Simulation summary

Q: What does DFT-LDA give for trigonal HfI2Sr (P-3m1) (remark: doubtful: it includes the strain energy of another functional's geometry)?
A: The energy of formation is -0.81 eV/atom.

Q: What does WC give for orthorhombic NbSi4TiW2 (Pmm2)?
A: The volume is 14.9 Å³/atom.

Task: estimate the SevenNet-0 (machine-learned potential) result for orthorhombic HfMnW (Imma) (remark: without LO-TO splitting).
Answer: top optical phonon 249 cm-1

Q: What does HSE06 hybrid DFT give for monoclinic HfN4Sn2 (Pm)?
A: The computed smallest direct gap is 1.860 eV.

Task: estimate the GLLB-SC result for orthorhombic GeMgO2 (Pnma).
Answer: mean electron mass 0.67 m_e

Task: estimate the DFT (PBE) result for rhombohedral GeSi (R-3m) ((10-10) biaxial strain, ε = +1%).
Answer: computed smallest direct gap 0.286 eV

Q: What does WC give for w-boron monoarsenide?
A: The energy relative to the zinc blende structure is 8.80 meV/atom.

Task: estimate the DFT (PBE) result for trigonal ReS2Se2Sn (P3m1) (remark: doubtful: it includes the strain energy of another functional's geometry).
Answer: energy of formation -0.12 eV/atom

Q: What does PET-OMat-S (machine-learned potential) give for orthorhombic AlAsPSb (Pmm2)?
A: The energy of formation is -0.05 eV/atom.

Task: estimate the HSE06 hybrid DFT result for rhombohedral Al2AsSb (R3m) (remark: doubtful: it includes the strain energy of another functional's geometry).
Answer: energy relative to the P-4m2 order 6.759 meV/atom

Q: What does BLYP give for hexagonal N3Ta2Ti (P-6m2) (4 GPa) (remark: doubtful: the average over energy may be far from the value at the Fermi level itself, and can even change the other way)?
A: The density of states within about 0.2 eV of the Fermi level is 0.474 states/eV per atom.

Task: estimate the revPBE result for monoclinic HfN2OSi (Cc).
Answer: mean electron mass 2.38 m_e

Task: estimate the DFT (PBEsol) result for Pt2Zn3 (P63/mmc) (on the lattice of Pt2Sn3).
Answer: mean distance to the nearest neighbour 2.746 Å and mean distance from the Zn site to its first shell of neighbours 3.000 Å

Q: What does DFT (PBEsol) give for YBiV2O8 (I-4m2) (-1.5% biaxial strain in the (110) plane)?
A: The strain normal to the (110) plane is 2.139 %.

Q: What does r2SCAN+rVV10 give for Hf3Nb2N5 (R-3m)?
A: The computed band gap is 0.00 eV.

Q: What does DFT (PBE) give for SrFCl (P4/nmm) (on the lattice of BaFCl)?
A: The lowest optical phonon at the zone centre (negative if imaginary) is 47.09 cm⁻¹, the mean electronic relative permittivity is 2.690, the long-wavelength refractive index (mean over directions) is 1.640 and the birefringence (extraordinary less ordinary index) is -0.017.
As measured, unstrained SrFCl (tetragonal, P4/nmm) has a refractive index of 1.651 (at 589 nm, in the basal plane).

Q: What does DFT (PBEsol) give for cubic K3SbS4 (potassium tetrathioantimonate) (I-43m)?
A: The mean electron mass is 0.51 m_e.

Q: What does HSE06@PBE give for AlAs (F-43m) (on the lattice of AlP)?
A: The computed smallest direct gap is 3.786 eV.
When unstrained AlAs (zincblende, F-43m) is measured, the smallest direct gap is 3.02 eV (300 K).

Task: estimate the DFT (PBEsol) result for trigonal Si2Sn (P3m1) (constrained to the GeSi2 lattice).
Answer: mean distance to the nearest neighbour 2.347 Å and mean distance from the Sn site to its 4 nearest neighbours 2.433 Å

Task: estimate the DFT (PBEsol) result for orthorhombic O4SbV (Cmmm).
Answer: energy of formation -1.82 eV/atom

Q: What does DFT (PBE) give for cubic InO3W (Pm-3m) (initial structure: R3c)?
A: The energy relative to the Pm-3m structure is -1.06 meV/atom.

Task: estimate the HSE06@PBE result for monoclinic AlTaO4 (aluminum orthotantalate) (P2/c).
Answer: computed band gap 5.53 eV

Task: estimate the MEAM (force field) result for cubic Mg (elemental magnesium) (Fm-3m).
Answer: volume 23.2 Å³/atom
In the lab, Mg (P63/mmc) shows a volume of 23.79 Å³/atom (diffraction).

Task: estimate the DFT-LDA result for ZnO (P4/mmm) (+2.4% biaxial strain in the (001) plane).
Answer: energy relative to the unstrained cell 24.76 meV/atom

Q: What does r2SCAN meta-GGA give for an ultrathin sheet of GeSb2Se2Te2 (in-plane uniaxial ε = +2%, ⊥ shortest lattice translation) (remark: doubtful)?
A: The electron affinity is 4.09 eV.

Task: estimate the HSE06@PBE result for orthorhombic CaSnSr (Pnma).
Answer: computed smallest direct gap 0.662 eV

Task: estimate the MACE-MPA-0 (machine-learned potential) result for tetragonal Ba2Hf3O9Sr (P4/mmm).
Answer: volume 14.6 Å³/atom

Task: estimate the HSEsol result for Pb2ZrTiO6 (P4/mmm) (on the lattice of Ba2ZrTiO6).
Answer: computed band gap 3.24 eV

Q: What does r2SCAN meta-GGA give for hexagonal CF5Y3 (P-62m)?
A: The lattice constant a is 6.542 Å, the lattice constant c is 3.503 Å, the density is 4.780 g/cm³ and the mean distance to the nearest neighbour is 2.273 Å.

Task: estimate the optB88-vdW result for orthorhombic Ge3Mo2Si5Ta2 (Amm2).
Answer: computed band gap 0.00 eV

Task: estimate the DFT-LDA result for orthorhombic F4MgZn (Cmmm) ((001) biaxial strain, ε = -1.5%) (remark: doubtful).
Answer: strain normal to the (001) plane 1.340 %

Task: estimate the PET-OMAD-S (machine-learned potential) result for monoclinic N7Sc5Y2 (C2/m).
Answer: volume 12.1 Å³/atom